[DFT (PBEsol)] Fe3Co2 (Fmmm, no. 69): electronic density of states near the Fermi level (within about 0.4 eV) = 0.934 states/eV per atom, spin polarisation near the Fermi level = -38.70 %, highest spin moment of any atom = 2.588 Bohr magnetons
[DFT-LDA] CuAgHgSnS4 (I-4, no. 82): volume per atom = 21.7 Å³/atom
[rVV10] Mn3Si (Fm-3m, no. 225), -3.6% uniaxial strain along [001], other dimensions held (remark: doubtful): electronic density of states near the Fermi level (within about 0.2 eV) = 0.995 states/eV per atom, average Fermi velocity = 1.718 10⁵ m/s, spin polarisation near the Fermi level = 73.93 %, highest spin moment of any atom = 2.200 Bohr magnetons, σ (uniaxial, tension positive) = -11.79 GPa [experiment: unstrained Mn3Si (D0_3, Fm-3m): ordered moment = 0.19 μB (for Mn, 4.2 K, B/D sites)]
[HSE06 hybrid DFT] TaNb2Au6Ga3 (Cmmm, no. 65): electronic density of states near the Fermi level (within about 0.4 eV) = 0.388 states/eV per atom, Γ-point frequency of the computational cell's topmost phonon branch = 202.2 cm⁻¹, energy relative to the composition-weighted average of NbAu2Ga and TaAu2Ga in their P4/mmm forms = -1.272 meV atom⁻¹
[rMS-RPBEl] LiLa2CuO2Se2 (P-4m2, no. 115): electron effective mass m* = 0.41 m0
[DFT (PBEsol)] corundum-type In2S3, -1% biaxial strain in the (11-20) plane: lowest q = 0 optical phonon frequency ν_opt (minus sign if imaginary) = 62.30 cm⁻¹
[BEEF-vdW] GaAl3N4 (R3m, no. 160), +2% biaxial strain in the (0001) plane: energy relative to the unstrained structure = 11.96 meV atom⁻¹, mean in-plane stress (negative in compression) = 8.547 GPa
[r2SCAN meta-GGA] TiCu2Al (Fm-3m, no. 225), -1.6% biaxial strain in the (001) plane: crystal density = 6.329 g/cm^3, ⟨dNN⟩ = 2.583 Å, shortest center-to-vertex distance in the Ti coordination polyhedron = 2.583 Å, longest center-to-vertex distance in the Ti coordination polyhedron = 2.583 Å, relative change in the (001) interplanar spacing = 2.330 %
[DFT-LDA] LuTaO4 (I-4m2): lowest q = 0 optical phonon frequency ν_opt (minus sign if imaginary) = 56.48 cm⁻¹, relative permittivity εr (electronic contribution, averaged over directions) = 4.596, orientationally averaged refractive index in the long-wavelength limit = 2.144, double refraction (ne − no) = -0.099 [experiment: LuTaO4 (M'-type fergusonite, P2/a, P2/c): electronic permittivity = 4.18 (ceramic, 300 K, infrared reflectivity fit)]
[PET-OMAD-S+D3(BJ) (machine-learned potential)] Ga2CS (P-4m2, no. 115): elastic stiffness c44 = 66.14 GPa, Poisson's ratio (Hill) = 0.263, speed of sound (longitudinal, polycrystalline) = 6.309 km/s, transverse sound velocity vt of the polycrystalline aggregate = 3.577 km/s, Debye temperature from elastic wave velocities = 477.3 K
[DFT (PBEsol)] CaYIr2Ga (Imm2, no. 44) (remark: without LO-TO splitting): highest-frequency Γ mode without LO–TO splitting = 233 cm⁻¹
[DD-RSH-CAM] Ag4HfTe3S (Cm, no. 8): calculated band gap Eg = 2.24 eV
[r2SCAN meta-GGA] YScIn2N4 (C2/m, no. 12): ΔHf = -0.98 eV/atom
[PET-OMAD-S (machine-learned potential)] TaNbTiN3 (Amm2, no. 38) (remark: without LO-TO splitting): highest-frequency Γ mode without LO–TO splitting = 571 cm⁻¹
[r²SCAN+rVV10] PbHgSSe (P63mc), at 1 GPa: volume per atom = 27.6 Å³/atom
[HSE06 hybrid DFT] IrAgZn4Si2 (P-6m2, no. 187), on the lattice of IrRhZn4Si2: calculated band gap Eg = 0.00 eV
[DFT (PBEsol)] La2Au (P-3m1, no. 164): elastic stiffness c33 = 78.53 GPa, elastic stiffness c44 = 21.51 GPa, Drude plasma energy ħω_p averaged over directions = 4.013 eV, bare in-plane plasma frequency ωp,ab = 3.748 eV, ħω_p,c = 4.497 eV, ρ × λ (directional average) = 15.30 10⁻¹⁶ Ω m²
[HISS] Tl4AsBi3 (P-43m, no. 215): calculated band gap Eg = 0.00 eV
[GW (G0W0@r²SCAN)] m-HfO2, +3.38% shear strain between [001] and [010]: calculated min. direct gap = 5.924 eV [experiment: unstrained HfO2 (monoclinic, P21/c): smallest direct gap = 5.61 eV (powder, 300 K, diffuse reflectance)]
[HISS] InGa3As2Sb2 (R3m, no. 160) (remark: doubtful): calculated band gap Eg = 0.47 eV
[DFT-LDA] Cd2InN (R-3m), on the lattice of Mg2InN: electronic density of states near the Fermi level (within about 0.2 eV) = 0.409 states/eV per atom, average Fermi velocity = 4.657 10⁵ m/s
[DFT (PBEsol)] Au2GaBS4 (I-4, no. 82) (remark: doubtful): relative permittivity εr (electronic contribution, averaged over directions) = 11.06, orientationally averaged refractive index in the long-wavelength limit = 3.326
[HSE06 hybrid DFT] PtPdNi2Si2 (P4mm): electronic density of states near the Fermi level (within about 0.2 eV) = 0.101 states/eV per atom, GH = 82.30 GPa, E_VRH = 219.5 GPa, elastic stiffness c11 = 276.2 GPa, elastic stiffness c12 = 197.8 GPa, elastic stiffness c13 = 162.0 GPa
[PET-OMat-S (machine-learned potential)] ThSi2-type YSi2, -1.5% uniaxial strain along [100]: energy relative to the unstrained structure = 0.509 meV atom⁻¹, σ (uniaxial, tension positive) = -0.659 GPa